When CsI3Tl (Pm-3m) is calculated with DFT-PBEsol, the volume is 45.1 Å³/atom.
When 4H-zinc sulphide (P6$_{3}$mc, hexagonal) is calculated with DFT-PBEsol, the volume is 19.2 Å³/atom. Experimentally, it has a volume of 19.81 Å³/atom (4-layer polytype, diffraction).